Ca4K4As3P in I4mm, No. 107 by HSE06 => cell volume per atom 33 Å³/atom
AuCuIn2Te4 in C2 by r2SCAN => cell volume per atom 32 Å³/atom
Au5Ni3Co2Fe2 in Cm, No. 8 by MACE-MPA-0 (machine-learned potential) => cell volume per atom 14 Å³/atom
MgSr8Ba2 in C2/m, No. 12 by PET-OMat-S (machine-learned potential) => cell volume per atom 53 Å³/atom
AlCu6Ge in P4/mmm, No. 123 by PBEsol => cell volume per atom 12 Å³/atom
Mg2HfZrNi4 in Cmmm by PET-OMat-S (machine-learned potential) => cell volume per atom 15 Å³/atom
NbVO4 in Pbcn, No. 60 by PBEsol => cell volume per atom 11 Å³/atom
Heusler-type Mn3Si by r2SCAN (remark: doubtful: the cells may be in different spin or electronic states, so their differences needn't come from the stated change) => cell volume per atom 11 Å³/atom [expt.: volume = 11.67 Å³/atom (diffraction)]
Zr6NbBi in Amm2 by r2SCAN => cell volume per atom 23 Å³/atom
Co11Pb3Si2 in P4/mmm by SevenNet-0 (machine-learned potential) => cell volume per atom 13 Å³/atom
Pd2BaGe in R-3m, No. 166 by PET-OMAD-S (machine-learned potential) => cell volume per atom 23 Å³/atom
YClBr2 in C2/m by r2SCAN+D3(BJ) => cell volume per atom 34 Å³/atom